Computed values

| Formula | Space group | Case | lab value | Theory | Remark | Result |
|---|---|---|---|---|---|---|
| Al₃GaPSb₂As | Pm, monoclinic | - | - | PET-MAD-S 1.6 (machine-learned potential) | - | bulk modulus 61 GPa |
| Sc2O3 | R-3c | neutral O interstitial, 40-atom cell, O-rich | - | GGA-PBE | doubtful: it includes the strain energy of another functional's geometry | defect formation energy 1.57 eV |
| Mo₂TiWTe₈ | Cm, monoclinic | neutral native W interstitial (Wᵢ), simulation box of 24 atoms | - | r²SCAN | - | electronic DOS in a window of about ±0.4 eV centered on the Fermi energy 0.236 states/eV per atom |
| MnNb₂ (0001) | P3̄m1, trigonal | 14.2 Å thick film | - | GGA-PBEsol | doubtful: it includes the strain energy of another functional's geometry | surface energy per unit area 2.69 J/m^2 |
| YTaSe5S | Pm | - | - | PBE+D3(BJ) | - | atomic volume 22.2 Å³/atom |
| chalcopyrite copper gallium telluride | - | - | band gap 1.24 eV (300 K, p-type) | RPBE+D3 | - | theoretical minimum direct band gap 0.485 eV |
| Ba4Sr | - | (100) film, about 11 Å thick ({210} on the underlying cubic axes), with La for the outermost Ba | - | GGA-PBEsol | - | electronic DOS in a window of about ±0.2 eV centered on the Fermi energy 1.739 states/eV per atom |
| Co₇Sc₄Ge₆ | Im3̄m, cubic | neutral vacancy on the Ge sublattice (V_Ge), simulation box of 34 atoms | - | DFT-LDA | - | mean outward relaxation of the nearest neighbours around the defect 0.021 Å; maximum host-atom displacement 0.178 Å |
| Pt₄Te₃SSe₄ | - | free-standing 2D crystal | - | GGA-PBEsol | doubtful: the cell and its end members may not have kept one structure | mixing energy relative to isostructural PtSSe and PtTeSe sheets -2.242 meV atom⁻¹ |
| Ruddlesden-Popper barium orthoplumbate (001) | I4/mmm, tetragonal | 20.1 Å thick film | - | GGA-PBE | - | mean nearest-neighbor separation 2.329 Å; geometric slab thickness excluding atomic radii 17.77 Å; minimum interatomic distance 2.154 Å |
| Si₃C₂Ge (110) | C222₁, orthorhombic | 13.6 Å thick film | - | GGA-PBEsol | - | EA 4.25 eV |
| AlCuNi (010) | Imm2, orthorhombic | 6.6 Å thick film | - | r²SCAN | - | electronic DOS in a window of about ±0.2 eV centered on the Fermi energy 0.518 states/eV per atom |
| CaBGeP | P4/nmm | (100) surface, 6.0 Å film | - | GGA-PBEsol | doubtful | electronic DOS in a window of about ±0.2 eV centered on the Fermi energy 0.545 states/eV per atom |
| hexagonal BaTiO3 | P63/mmc | - | a = 5.735, c = 14.05 Å (hexagonal) | GGA-PBE | - | lattice parameter along the a axis 5.784 Å; cell length c 14.09 Å |
| Pt₄NiY | Cmmm, orthorhombic | - | - | GGA-PBEsol | - | average distance between Pt and its 6 nearest neighbours 2.630 Å |
| hcp silver (0001) | - | 14.4 Å thick film | Ag (Fm-3m): mean surface energy 1.13 J/m² | SCC-DFTB (tight binding) | - | surface energy per unit area 1.06 J/m^2 |
| BaSrTi2O6 | P4mm | neutral Ti vacancy (6-fold site), 40-atom cell | - | DFT-LDA | doubtful: the moment doesn't fit the electron count, so bands are partly filled on this k-mesh | net spin magnetization integrated over the cell 2.65 μB; maximum local spin moment 0.317 μB |
| NbAlN₂ (112̄0) | R3̄m, rhombohedral | 8.7 Å thick film | - | DFT-LDA | doubtful: it includes the strain energy of another functional's geometry | surface energy per unit area 3.12 J/m^2 |
| Ge2SSe | P21/m | sheet, 2 layers | Ge2SSe (alloy, Pnma): ionisation energy 5.6 eV (XPS) | WC | - | VBM depth below vacuum 4.74 eV |
| rock-salt SnSe | Fm-3m | - | SnSe (Pnma): band gap 0.91 eV (300 K, optical absorption edge) | HSE | doubtful: the k-points may have missed a band edge, or a crossing of bands | theoretical largest spacing between adjacent energy levels near the Fermi level 0.248 eV; theoretical electronic gap between occupied and empty levels 0.248 eV |
| Fe2CoPd | P4/mmm | (110) surface, 3.9 Å film | - | GGA-PBE | doubtful | spin polarization P close to the Fermi level -61.94 % |
| tetraindium tritelluride | R3̄m, rhombohedral | substitutional Sb impurity at the In site (Sb_In) (next to 6 Te), 1 of 16 replaced | - | GGA-PBEsol | doubtful | electronic DOS in a window of about ±0.4 eV centered on the Fermi energy 0.402 states/eV per atom |
| Zn₃MgSi₄O₁₂ | C2, monoclinic | - | - | rigid-ion Morse (force field) | - | Debye temperature from elastic constants 538.5 K |
| Al6N5P | Cm | neutral Al vacancy (site 2 of 6), 36-atom cell, from the pure elements | - | r²SCAN | - | defect formation energy 2.02 eV |
| BiIn₂ | P6₃/mmc, hexagonal | neutral vacancy on the Bi sublattice (V_Bi), simulation box of 36 atoms | - | GGA-PBEsol | - | mean outward relaxation of the nearest neighbours around the defect -0.060 Å; maximum host-atom displacement 0.223 Å |
| InSc₂N₃ | - | (001)-oriented film, slab thickness ca. 10 Å, Miller indices {110} in the underlying cubic lattice, Ga substitution at the outermost Sc positions | - | revPBE | - | work function Φ 4.77 eV |
| Co₅Fe₂ (100) | C2/m, monoclinic | 8.1 Å thick film | - | GGA-PBEsol | - | surface energy per unit area 2.72 J/m^2 |
| Mg₂SSe (112̄0) | R3̄m, rhombohedral | 9.4 Å thick film | - | HSE03 | - | theoretical minimum direct band gap 1.762 eV |
| Ni₂ThB₂C | I4/mmm, tetragonal | substitutional Cu impurity at the Ni site (Cu_Ni), 1 of 10 replaced | - | r²SCAN | doubtful | cell length c 10.18 Å |
| NaCl-type gallium arsenide | - | - | GaAs (F-43m): shear modulus 46.6 GPa, Young's modulus 117 GPa | PET-MAD-S 1.6 (machine-learned potential) | - | polycrystalline shear modulus in the Voigt-Reuss-Hill approximation 35.39 GPa; polycrystalline Young's modulus (Hill) 92.79 GPa; C11 166.2 GPa; C12 39.68 GPa; C44 23.49 GPa |
| HfSSe | P21/m | sheet, 2 layers | - | WC | - | VBM depth below vacuum 5.78 eV |
| pyrite-type nickel disulfide (110) | - | 5.9 Å thick film | - | revPBE | - | work function Φ 4.96 eV |